When the hafnium niobium telluride Hf$_2$NbTe$_6$ (P-31m) is calculated with vdW-DF3-opt2, the volume is 28.5 Å³ per atom.

When double perovskite Ba$_2$ScSbO$_6$ is calculated with GAM, the volume is 14.4 Å³ per atom.

When K2TlInCl8 (I-4) (at 2 GPa) is calculated with DFT-LDA, the volume is 25.3 Å³ per atom.

When intermetallic YTiCu (P4/nmm) is calculated with r²SCAN, the volume is 20.2 Å³ per atom.

When intermetallic RuCoNiAl$_3$ (P4mm) (+1% (001) biaxial strain) is calculated with HSE, the volume is 12.3 Å³ per atom.

We ran PET-MAD-S 1.6 (machine-learned potential) on intermetallic Hf$_4$PtZn (P4/mmm) and found that its volume is 19.4 Å³ per atom.

We ran GGA-PBEsol on Ba$_2$InO$_3$Br (P4/nmm) (-1% (001) biaxial strain) and found that its volume is 19.5 Å³ per atom.

When ordered Zr$_{2.5}$Ti$_{0.5}$Si$_2$ (P4/m) is calculated with HSE, the volume is 18.1 Å³ per atom.

When In$_5$N$_2$P$_2$As (R3m) is calculated with r²SCAN, the volume is 21.9 Å³ per atom.

We ran HSE on intermetallic HfNbCr$_4$ (F-43m) (-1.5% (110) biaxial strain) and found that its volume is 13.8 Å³ per atom.

When chalcopyrite copper thiogallate (I-42d) (+0.75% (001) biaxial strain) is calculated with HSE, the volume is 19.1 Å³ per atom. Measurements on unstrained CuGaS2 (I-42d) find a volume of 18.75 Å³/atom (diffraction).

We ran HSE on NaYOsH6 (F-43m) and found that its volume is 9.6 Å³ per atom.

When the zirconium platinum nickel germanide Zr$_4$Pt$_3$NiGe$_4$ (R3m) is calculated with r²SCAN, the volume is 18.9 Å³ per atom.

We ran PET-OMat-S (machine-learned potential) on zinc blende beryllium selenide (-1.6% (110) biaxial strain) and found that its volume is 16.9 Å³ per atom.

We ran GGA-PBEsol on the cadmium mercury tin sulfide Cd$_2$HgSnS$_4$ (Pmm2) and found that its volume is 26.8 Å³ per atom.

We ran HSE on LuCuNO (P4/mmm) and found that its volume is 11.8 Å³ per atom.

We ran r²SCAN on Au5Sn (C2/m) and found that its volume is 18.4 Å³ per atom. Experiment gives Au5Sn (R32) a volume of 17.88 Å³/atom (diffraction).

We ran HSE on L21 TiRu$_2$Ge and found that its volume is 13.6 Å³ per atom.

We ran PET-MAD-S 1.6 (machine-learned potential) on ordered Sn$_{0.25}$Ge$_{0.75}$ (Cmcm) and found that its volume is 26.0 Å³ per atom.

When cubic antiperovskite Ca₃AuN is calculated with r2SCAN+SOC, the volume is 22.0 Å³ per atom. Experimentally, it has a volume of 22.42 Å³/atom (diffraction).

When ordered Ba$_{1.5}$Sr$_{0.5}$GeSe$_4$ (Pm) is calculated with GGA-PBEsol, the volume is 29.4 Å³ per atom.

When ZnSeF (C2) is calculated with r²SCAN, the volume is 21.0 Å³ per atom.

We ran vdW-DF-C09 on rhombohedral barium metatitanate (+3% (10-10) biaxial strain) and found that its volume is 13.3 Å³ per atom. When unstrained BaTiO3 (R3m) is measured, the volume is 12.84 Å³/atom (diffraction).

We ran PET-OMAD-S (machine-learned potential) on rock-salt AgBr (Fm-3m) and found that its volume is 22.9 Å³ per atom. Experimentally, AgBr (Fm-3m) has a volume of 24.07 Å³/atom (diffraction).

When Sr$_2$Fe$_2$OS$_2$Cl$_2$ (I4/mmm) (+2% [001] uniaxial strain) is calculated with r²SCAN, the volume is 19.6 Å³ per atom.

When the nickel germanide Ni$_3$Ge (P6$_3$/mmc) (+2.4% [1-100] uniaxial strain) is calculated with r2SCAN+rVV10, the volume is 11.0 Å³ per atom.

When IrRu3 (Cmmm) is calculated with r2SCAN+SOC, the volume is 13.7 Å³ per atom.

We ran r²SCAN on SrAs (Immm) and found that its volume is 32.8 Å³ per atom.

We ran LAK on Ga$_2$PN (P4/mmm) (+1.2% (001) biaxial strain) and found that its volume is 13.9 Å³ per atom.

When Cu$_2$AlBSe$_4$ (I-4) (-3% [001] uniaxial strain) is calculated with HSEsol, the volume is 18.7 Å³ per atom.

When ZrSiC2 (R3m) is calculated with SCAN+rVV10, the volume is 13.3 Å³ per atom.

We ran PET-OMat-S+D3(BJ) (machine-learned potential) on the strontium calcium nitride SrCa$_2$N$_2$ (P-3m1) and found that its volume is 18.2 Å³ per atom.